Crystal & Space group & Case & experiment & Method & V/N [Å³ per atom] \\
\hline
lead tin selenide Pb₃SnSe₄ & R3̄m & biaxially strained by -3% in the (0001) plane & - & LDA & 25.9 \\
lead cadmium tin sulfide Pb₃CdSnS₅ & R3m & -1% strain applied along the [0001] axis & - & PBEsol & 23.9 \\
SrCaPt3Zn & R3m & at 20 GPa & - & WC & 16.6 \\
Li2CaGeSe2S2 & Fmm2 & - & - & HSE06 & 21.3 \\
niobium tin selenide Nb₂SnSe₆ & P3̄m1 & - & - & rev-vdW-DF2 & 23.9 \\
In4AsP3 & Pm-3m & +2% uniaxial strain along [110] & - & r²SCAN & 21.5 \\
In₂Al₄N₃P₃ & P3m1 & - & - & MACE-MPA-0 (machine-learned potential) & 17.3 \\
Sc2MoZn5 & I4mm & - & - & PBEsol & 15.9 \\
yttrium monoaluminate & Pnma & - & YAlO3 (P63/mmc): volume 12.34 Å³/atom (diffraction) & r2SCAN+D3(BJ) & 10.1 \\
FePtNi₁₀ intermetallic & C2/m & -2.4% strain applied along the [010] axis & - & PBEsol & 10.9 \\
RbInS2 & I4/mcm & - & RbInS2 (C2/c): volume 29.33 Å³/atom (diffraction) & optB88-vdW & 27.8 \\
GaAl2BP4 & Pm & - & - & PBEsol & 17.9 \\